Simulation summary

- KAuSn2Sb (I4mm): DFT (PBE) atomic volume 29.7 Å³/atom
- orthorhombic PtUB<sub>4</sub> (Cmmm): DFT (r2SCAN) atomic volume 10.7 Å³/atom
- tetragonal manganous oxide (I-4m2): PBE+U atomic volume 13.9 Å³/atom [lab value: MnO (Fm-3m): volume 10.99 Å³/atom (diffraction)]
- cubic Cr<sub>4</sub>CoCuS<sub>8</sub> (F-43m): DFT (r2SCAN) atomic volume 17.1 Å³/atom
- KCuZrS3 (Cmcm): HSEsol atomic volume 21.0 Å³/atom
- Gd3GaO6 (Cmc21): DFT (PBE) atomic volume 14.2 Å³/atom [lab value: volume 13.89 Å³/atom (diffraction)]
- orthorhombic SnHf<sub>4</sub>I<sub>4</sub> (Ibam): r2SCAN+rVV10 atomic volume 30.8 Å³/atom
- tetragonal Al<sub>4</sub>BAs<sub>5</sub> (I-4): HSEsol atomic volume 20.4 Å³/atom
- monoclinic KSbS<sub>2</sub> (C2/c): HSE06+D3 atomic volume 26.9 Å³/atom
- zinc-blende AlAs (F-43m): DFT (r2SCAN) atomic volume 22.9 Å³/atom [lab value: volume 22.67 Å³/atom (diffraction)]
- CsLiHgS2 (Cmme): r2SCAN+rVV10 atomic volume 26.9 Å³/atom
- PdAu3Sb2 (R-3m): DFT (r2SCAN) atomic volume 21.7 Å³/atom
- rosiaite-type lead metaantimonate: DFT (r2SCAN) atomic volume 14.7 Å³/atom [lab value: volume 14.54 Å³/atom (diffraction)]
- orthorhombic GdSeI (Pmmn): r2SCAN+rVV10 atomic volume 35.9 Å³/atom
- tetragonal ZnGd<sub>4</sub>Li (P4/mmm): DFT (PBE) atomic volume 27.9 Å³/atom
- tetragonal TiCu<sub>4</sub>Te<sub>4</sub> (P-42m): DFT (r2SCAN) atomic volume 24.2 Å³/atom
- EuIrGe (I41md): DFT (r2SCAN) atomic volume 21.9 Å³/atom
- monoclinic SnCaSr<sub>2</sub>S<sub>4</sub> (P2/m): r2SCAN+rVV10 atomic volume 25.6 Å³/atom
- NiFeF6 (P-1): r2SCAN+U atomic volume 12.3 Å³/atom
- trigonal Al<sub>2</sub>CaC<sub>2</sub> (P-3m1): DFT (r2SCAN) atomic volume 13.0 Å³/atom
- cubic AlCo<sub>4</sub>Mn<sub>3</sub> (Im-3m): DFT (r2SCAN) atomic volume 11.4 Å³/atom
- hexagonal Zr<sub>4</sub>Hf<sub>5</sub>C (P6<sub>3</sub>/mmc): DFT (r2SCAN) atomic volume 21.1 Å³/atom
- tetragonal ThFeKO<sub>4</sub> (P4/nmm): r2SCAN+U atomic volume 14.5 Å³/atom
- CrTiO3 (P-1): r2SCAN+U atomic volume 10.3 Å³/atom